With DFT (r2SCAN), we obtain for Cr₄SnS₈ (space group F4̄3m) (temp. 600 K) a Λ_median of heat-carrying phonons of 60 nm, a median v_g of heat-carrying phonons of 2.8 km s⁻¹ and a median lifetime of heat-carrying phonons of 21 ps.
Calculations on n-type conduction in Sb₂TeS₂ (space group R3̄m) with HSE06 + spin-orbit coupling yield a Seebeck coefficient (1e+18 cm⁻³ doping, 900 K) of -580 μV/K, a Seebeck coefficient (1e+19 cm⁻³ doping, 900 K) of -456 μV/K, a Seebeck coefficient (1e+20 cm⁻³ doping, 900 K) of -267 μV/K and a Seebeck coefficient (1e+21 cm⁻³ doping, 900 K) of -124 μV/K.
Calculations on YSbS₃ (space group P2₁/m) (temp. 300 K) with r2SCAN+rVV10 yield a lattice thermal conductivity (κ_l) along [100] of 3.2 W/m-K, a b-axis lattice thermal conductivity of 5.4 W/m-K and a c-axis phonon thermal conductivity k_ph of 2.5 W/m-K.
Calculations on BaSrCa₂Se₄ (space group P2/m) with r2SCAN+rVV10 yield an rms atomic displacement of barium per Cartesian direction at 0 K of 0.038 Å, an rms atomic displacement of strontium per Cartesian direction at 0 K of 0.044 Å, an rms atomic displacement of calcium per Cartesian direction at 0 K of 0.053 Å and an rms atomic displacement of selenium per Cartesian direction at 0 K of 0.044 Å.
With HSE06 + spin-orbit coupling, we obtain for SrAl₂Ge₂ (space group P3̄m1) a Seebeck coefficient S (undoped, DOS scattering, 300 K) of -3 μV/K, a Seebeck coefficient S (undoped, DOS scattering, 600 K) of -16 μV/K and a Seebeck coefficient S (undoped, DOS scattering, 900 K) of -29 μV/K.
Calculations on AsOF (space group P21) with DFT (r2SCAN) yield an index of refraction (polarization at polar angle 75° from z, azimuth 0° from x) of 1.623, a refractive index n_c (E ∥ c) of 1.685 and a n (E ∥ b) of 1.778.
With r2SCAN+rVV10, we obtain for BaY₂S₄ (space group Cmcm) (temp. 300 K) an a-axis κ_ph within one 100 nm crystallite of 3.4 W/m-K, a b-axis lattice thermal conductivity of a single 100 nm grain of 1.6 W/m-K and a c-axis lattice thermal conductivity of a single 100 nm grain of 1.7 W/m-K.
Calculations on KMnBr3 (space group Pnma) with hybrid DFT (HSE06) yield a high-frequency dielectric constant ε_∞ of 3.32, an optical refractive index of 1.82, a birefringence δ of 0.049, an optical reflectivity at photon energies below E_g of 0.085 and an electronic polarizability α_e of 14.6 Å³ per formula unit.
Calculations on LiCa₂SiN₃ (space group P2₁/c) with DFT (r2SCAN) yield a square root of the a-axis mean-square displacement of Li at 298 K of 0.143 Å, a u_rms(Li) along b at 298 K of 0.105 Å, an rms displacement of Li along c at 298 K of 0.093 Å, a square root of the a-axis mean-square displacement of Ca at 298 K of 0.084 Å, a u_rms(Ca) along b at 298 K of 0.086 Å and an rms displacement of Ca along c at 298 K of 0.094 Å.
Calculations on holes in pyrochlore Ca₂Sb₂O₇ with r2SCAN + spin-orbit coupling (remark: The undoped crystal's own electrons and holes change the coefficient by 10 μV/K or more up to 10¹⁹ per cm³ at 600 K and up to 10²⁰ at 900 K, and the second set's often at heavier doping and lower temperature too. Those values, of which some even have their sign reversed, hang on the gap, and on giving electrons and holes the same relaxation time. r2SCAN usually makes a gap too narrow. HSE06 gives these bands a gap of 1.44 eV) yield a Seebeck coefficient (1e+18 cm⁻³ doping, 300 K) of 742 μV/K, a Seebeck coefficient (1e+19 cm⁻³ doping, 300 K) of 543 μV/K, a Seebeck coefficient (1e+20 cm⁻³ doping, 300 K) of 347 μV/K and a Seebeck coefficient (1e+21 cm⁻³ doping, 300 K) of 165 μV/K.
With r2SCAN+U, we obtain for MnFeSbO₆ (space group P4₂nm) (temp. 300 K) a lattice thermal conductivity (κ_l) along [100] of 23 W/m-K, a b-axis lattice thermal conductivity of 23 W/m-K and a c-axis phonon thermal conductivity k_ph of 28 W/m-K.
Calculations on Bi₂MgTiO₆ (space group R3) with DFT (r2SCAN) yield a V/N of 13 Å³ per atom.
Calculations on Pb2MoO5 (space group C2/m) with DFT (r2SCAN) yield a V/N of 17 Å³ per atom. When it is measured, the volume is 16.98 Å³/atom (diffraction).
Calculations on Zr2O(AsO4)2 (space group C2/m) with DFT (r2SCAN) (remark: without LO-TO splitting) yield a top zone-centre optical mode of 977 1/cm.
With DFT (r2SCAN), we obtain for RbV₅S₈ (space group Cm) (temp. 300 K) a lattice component of thermal conductivity (κ_l) of 4.3 W/m-K, an isotopically pure κ_ph of 4.3 W/m-K, a κ_L at 100 nm grain size of 2.9 W/m-K, a phonon thermal diffusivity D_ph of 2.2 mm²/s, a C_V/V of 1.99 MJ/(m³ K) and a heat-capacity-weighted relative anharmonic linewidth (% of phonon frequency) of 1.3.
Calculations on Ba₂YMoO₆ (space group C2/m) with hybrid DFT (HSE06) yield a high-frequency dielectric constant ε_∞ of 4.56, an optical refractive index of 2.13, a birefringence δ of 0.019, an optical reflectivity at photon energies below E_g of 0.131 and an electronic polarizability α_e of 19.3 Å³ per formula unit.